DFT results

HfPdSi (P21/m, #11), Vac_Si^0 (next to 6 Hf and 3 Pd), 36-atom simulation cell by HSE06 → density of states within about 0.4 eV of the Fermi level 0.275 states/eV per atom
Pb2MgCdSn2Se6 (C2) by r2SCAN → formation energy -0.68 eV per atom
Mn2Fe3Al4, (10-10) thin film, about 14 Å thick, orientation given in the ordered crystal's axes, with indium in place of the outermost aluminum by PBEsol → calculated band gap 0.00 eV
Hf4ZrSSe9 (P3m1, #156), Zr_Hf^0 (site 4 of 4), 45-atom simulation cell by r2SCAN+D3(BJ)-ATM → calculated widest gap near the Fermi level 0.724 eV, calculated gap between filled and empty levels 0.724 eV
BSF (Amm2, #38), Li_i^0, 24-atom cell, chemical potentials of the pure elements by LDA (remark: doubtful: it includes the strain energy of another functional's geometry) → formation energy -0.82 eV
BaSc2S3 (P-3m1, #164) by optB88-vdW (remark: without LO-TO splitting) → highest zone-center phonon 304 cm⁻¹
HfZrSSe3, 2D sheet by vdW-DF-C09 (remark: doubtful) → electron affinity 5.27 eV
Cu2GeSSe2 (Cmc21), (100) surface, 11.5 Å film by BLYP (remark: doubtful: it includes the strain energy of another functional's geometry) → surface energy 0.10 J/m²
cesium diuranate (C2/m, #12), Vac_U^0, 33-atom cell, chemical potentials of the pure elements by PBEsol → formation energy 14.12 eV
Ti3Ni2Au3 (P-62m), Ta substituting for Ti, 1 in 9 by PBEsol → substitution energy 0.85 eV
Fe2CoPt5Ni2 (P2/m, #10), Vac_Co^0, 40-atom simulation cell by PBEsol → density of states within about 0.4 eV of the Fermi level 1.127 states/eV per atom, spin polarisation near the Fermi level -38.88 %, net spin moment of the cell 42.01 μB, largest spin moment on one atom 2.970 μB
Cs2CaSe2 (C2/c, #15), O_i^0, 30-atom simulation cell by HSE12s → calculated widest gap near the Fermi level 3.201 eV, calculated gap between filled and empty levels 3.201 eV
Nb4CrSi3, (101) thin film, ~9 Å thick, outermost Nb replaced by V by HISS → work function 4.40 eV
HgZn3Se4 (Pmn21, #31), P_Se (site 1 of 3), 1 of 16 replaced by r2SCAN → lattice constant a 8.101 Å, lattice constant b 7.043 Å, lattice constant c 6.733 Å, mean distance from the doped site to its 4 nearest neighbours 2.346 Å, change in volume per atom -0.999 %
In2GaAlAs4 (P3m1, #156), Zn_Al, 1 of 4 replaced by r2SCAN → substitution energy 1.06 eV
CoPt5 (P-62m, #189), (10-10)-oriented surface, film 12.3 angstroms in thickness by PBEsol → surface energy 2.30 J/m²
WMoRuIr (Pmmm, #47) by r2SCAN → lattice constant a 3.857 Å, lattice constant b 3.904 Å, lattice constant c 3.912 Å
In3Al2P4As (Imm2, #44), (010)-oriented surface, film 8.1 angstroms in thickness by BEEF-vdW → ionization energy 5.45 eV
Cu2HgSnS2Se2 (Fmm2, #42), Cl_Se, 25% Cl doping by PBEsol (remark: doubtful: the moment doesn't fit the electron count, so bands are partly filled on this k-mesh) → net spin moment of the cell 0.825 μB, largest spin moment on one atom 0.103 μB
SrCa5Zn6 (Cmmm, #65), (100)-oriented surface, film 7.8 angstroms in thickness by rev-vdW-DF2 → work function 3.22 eV
Fe3PtNi8 (P2/m, #10) by PBEsol → density of states within about 0.4 eV of the Fermi level 0.891 states/eV per atom, spin polarisation near the Fermi level -57.80 %, largest spin moment on one atom 2.921 μB
Mn2Fe (C2/m, #12), (100)-oriented surface, film 17.3 angstroms in thickness by PBEsol → work function 4.52 eV
Zr2GaSb3 (P-4m2, #115), Pb_Ga, 1 of 4 replaced by HISS → density of states within about 0.4 eV of the Fermi level 0.272 states/eV per atom
NbW (P4/nmm, #129), (001)-oriented surface, film 6.5 angstroms in thickness by PBEsol+DMFT → largest lasting moment of a d shell in the paramagnet 0.282 μB, largest instantaneous moment of a d shell 1.776 μB, mass enhancement of the quasiparticles 1.143
In4As3PS4 (Cm) by PBEsol → mean distance from As to its 3 nearest neighbours 2.558 Å, mean distance from P to its 3 nearest neighbours 2.456 Å
stishovite (silica), Na_Si, 1 of 16 replaced by MN15 → calculated widest gap near the Fermi level 7.418 eV, net spin moment of the cell 2.999 μB, largest spin moment on one atom 0.338 μB; vs experiment: undoped SiO2 (P42/mnm): optical gap 8.75 eV (single crystal, 290 K, optical absorption threshold)
TiAu9 (C2/m), (010) surface, 4.0 Å film by PBEsol → work function 4.96 eV
CrSnO4 (I-4m2), neutral Cr-on-Sn antisite, 30-atom cell by PBEsol → density of states within about 0.4 eV of the Fermi level 0.298 states/eV per atom, spin polarisation near the Fermi level 99.02 %, net spin moment of the cell 12 μB, largest spin moment on one atom 1.872 μB
Na3LaCl6 (R-3), (11-20) surface, 7.0 Å film by PBEsol+D3(BJ) → electron affinity 2.37 eV
CsTiTe2 (C2/c, #15), (001)-oriented surface, film 5.9 angstroms in thickness by r2SCAN → electron affinity 4.03 eV
AlBP2 (Pmn21, #31), (100)-oriented surface, film 5.2 angstroms in thickness by HISS → calculated smallest direct gap 1.663 eV
LiMgH3 (R-3, #148), (11-20)-oriented surface, film 7.4 angstroms in thickness by LAK (remark: doubtful: it includes the strain energy of another functional's geometry) → surface energy 0.60 J/m²